formula, space group, system, theory, remark, result, measured
LaYGeI2, -, "freestanding sheet, isotropic in-plane strain of +1.5%", r²SCAN, doubtful, electron affinity 4.40 eV, -
GeSSe, #156, -, WC, -, density of states within about 0.2 eV of the Fermi level 0.222 states/eV per atom, -
wurtzite AlN, -, +2.4% axial strain in the [11-20] direction, HSE06@PBE, -, calculated smallest direct gap 5.199 eV, "unstrained AlN (2H, P63mc): band gap = 6.2 eV (300 K)"
Fe6Co5Ni, #47, -, LDA, doubtful: it includes the strain energy of another functional's geometry, formation energy 0.11 eV/atom, -
MoTe2, #11, -, r²SCAN+D3(BJ), -, lattice constant a 6.321 Å; lattice constant b 3.494 Å; lattice constant c 14.00 Å; density 7.556 g/cm³; mean distance to the nearest neighbour 2.733 Å; β of the conventional cell 93.04 °, "a = 6.32, b = 3.469, c = 13.86 Å (1T' monoclinic, single crystal, 300 K, single-crystal X-ray diffraction, on the paper's own axes), density = 7.67 g/cm³ (β, monoclinic)"
Sn3Si4C5Ge2, #8, -, PBEsol, -, volume 15.1 Å³/atom, -
tetragonal perovskite RbTaO3, -, -, PBEsol, -, mean electron effective mass 0.42 m_e, -
ZrSeTe, -, freestanding sheet, r²SCAN, -, ionization energy 5.09 eV, -
Ca2SiCO6, #155, under biaxial strain of -1.2% in the (0001) plane, SevenNet-l3i5 (machine-learned potential), -, "energy relative to the unstrained cell 1.852 meV/atom; mean in-plane stress, positive in tension -1.837 GPa", -
AlAsO4, #82, using the AlPO4 cell parameters, PBE0@PBE, -, calculated smallest direct gap 7.138 eV, -
CuPt-ordered In0.5Ga0.5As, -, under biaxial strain of -0.5% in the (0001) plane, PET-OMAD-S (machine-learned potential), -, lowest optical phonon at the zone centre (negative if imaginary) 42.07 cm⁻¹, -
TaHfN, #157, -, BLYP, doubtful: it includes the strain energy of another functional's geometry, formation energy -0.99 eV/atom, -